Calculations on bct elemental silicon [I4/mmm] (at a pressure of 2 GPa) with SCC-DFTB (tight binding) yield a cell volume per atom of 21.1 Å^3/atom. Experiment gives Si (Fd-3m) at ambient pressure a volume of 20.02 Å³/atom (298 K, diffraction).

Calculations on cubic ordered SrS0.75Se0.25 [Pm-3m] with PBEsol yield an electron band mass of 0.39 m_0.

With PBEsol+D3(BJ), we obtain for rhombohedral Al3AsInN3 [R3m] a calculated band gap of 0.00 eV.

Calculations on trigonal InAuNiSn intermetallic [P3m1] with HSE06 yield a calculated band gap of 0.00 eV.

Calculations on Fe3GaAl2 [P4/mmm] with v2-sregTM yield a total magnetic moment per atom of 0.35 μB per atom.

Calculations on tetragonal Mg2Y6Ga3Si (magnesium yttrium gallium silicide) [I4mm] (biaxial ε_∥ = -0.8%, (001) plane) with MACE-MPA-0 (machine-learned potential) yield a lowest zone-centre optic mode frequency (negative when imaginary) of 61.57 cm^-1.

Calculations on cubic Te (tellurium) [Pm-3m] (at a pressure of 4.5 GPa) with r2SCAN yield a cell volume per atom of 30.3 Å^3/atom. In experiments on Te (P3121) at ambient pressure, the volume is 33.99 Å³/atom (diffraction).

With LDA, we obtain for tetragonal TiRuCu2 intermetallic [P4/mmm] a cell volume per atom of 12.3 Å^3/atom.

With N12, we obtain for monoclinic YScGa2N4 (yttrium scandium gallium nitride) [C2/m] a relative permittivity ε_r (electronic contribution, averaged over directions) of 8.995 and a static refractive index n(0) averaged over directions of 2.999.

With WC, we obtain for rhombohedral LiK2BiI6 (lithium potassium bismuth iodide) [R3] a lowest zone-centre optic mode frequency (negative when imaginary) of 23.75 cm^-1.

Calculations on CsCaBrCl2 [P4/mbm] with PBEsol yield an elastic tensor component C33 of 52.02 GPa, an elastic tensor component C44 of 9.44 GPa, a maximum phonon frequency at Γ (simulation cell) of 249.8 cm^-1, a ΔE_mix vs. P4/mbm CsCaCl3 and P4/mbm CsCaBr3 of -0.127 meV/atom, a Poisson's ratio ν_H in the Hill approximation of 0.273 and a polycrystalline longitudinal elastic wave velocity v_l of 3.498 km s⁻¹.

Calculations on cubic Ti3Ag intermetallic [Pm-3n] (biaxial ε_∥ = -1%, (001) plane) with PBEsol (remark: without LO-TO splitting) yield a maximum zone-center phonon frequency (no LO-TO splitting) of 305 cm^-1.

Calculations on cubic ZrV3C4 (zirconium vanadium carbide) [Pm-3m] with r2SCAN yield a density of states within about 0.2 eV of the Fermi energy of 0.549 states/eV per atom.

Calculations on ZnZrO3 [R-3] with PBEsol yield a cell volume per atom of 11.6 Å^3/atom.

With HISS, we obtain for BiRhF6 [R-3] a calculated E_g^dir of 5.316 eV.

With r2SCAN, we obtain for chalcopyrite silver indium ditelluride (biaxial ε_∥ = -2.4%, (100) plane) a total energy per atom referenced to zero strain of 5.199 meV/atom and a ⟨σ_∥⟩ (tension positive) of -1.033 GPa.